[r²SCAN] N2O3Ti3 [No. 63]: E_form = -2.60 eV/atom
[r²SCAN] CHfTa2 [No. 65]: E_form = -0.49 eV/atom
[r²SCAN+rVV10] CaPdBi2 [P4/nmm]: E_form = -0.61 eV/atom
[r²SCAN+rVV10] CdHgO2 [No. 12]: E_form = -0.89 eV/atom
[r²SCANh] Cd7MgO8 [No. 156]: E_form = -1.38 eV/atom
[GGA-PBEsol] AsSc3Te2 [No. 12]: E_form = -1.31 eV/atom
[r²SCAN] Ge3Se4 [No. 12]: E_form = -0.14 eV/atom
[optB86b-vdW] Rb2GeBr2F4 [I4/mmm]: E_form = -2.26 eV/atom
[r²SCAN] O6SiSrTe [No. 149]: E_form = -2.31 eV/atom
[r²SCAN] B33 NiZr [No. 63]: E_form = -0.46 eV/atom [measured: formation enthalpy = -101 kJ/mol (give or take 0.016, by direct synthesis calorimetry)]
[r²SCAN] As4Ta5 [No. 87]: E_form = -0.60 eV/atom
[r²SCAN] Sc2SbSe [Pmmn]: E_form = -1.46 eV/atom